DFT results

Experimentally, KO3Cl (P21/m) has a volume of 17.05 Å³/atom (diffraction). We ran PBE+D3(BJ) on high-pressure rhombohedral KO3Cl and found that its average volume per atom is 17 Å3/atom. We ran r2SCAN on ScP2 (P6/mmm) and found that its average volume per atom is 17 Å3/atom. Measurements on ScGa3 (Pm-3m) find a volume of 17.17 Å³/atom (diffraction). When L12 ScGa3 (Pm-3m) is calculated with PBEsol, the average volume per atom is 17 Å3/atom. When B2AsSb (R3m) is calculated with MACE-MPA-0 (machine-learned potential), the average volume per atom is 16 Å3/atom. Measurements on unstrained CdSe (P63mc) find a volume of 28.05 Å³/atom (diffraction). We ran PBEsol on zinc-blende CdSe (F-43m) (+0.8% biaxial strain in the (111) plane) and found that its average volume per atom is 28 Å3/atom. When ordered Ga0.5Al0.5Sb (P-4m2) is calculated with PBE+D3, the average volume per atom is 29 Å3/atom. Measurements on unstrained Na2S (Fm-3m) find a volume of 23.39 Å³/atom (diffraction). When antifluorite Na2S (under biaxial strain of +1% in the (001) plane) is calculated with r2SCAN+D4, the average volume per atom is 23 Å3/atom. Experimentally, unstrained SnO2 (P42/mnm) has a volume of 11.91 Å³/atom (diffraction). We ran PBEsol on rutile SnO2 (under biaxial strain of -1.5% in the (001) plane) and found that its average volume per atom is 12 Å3/atom.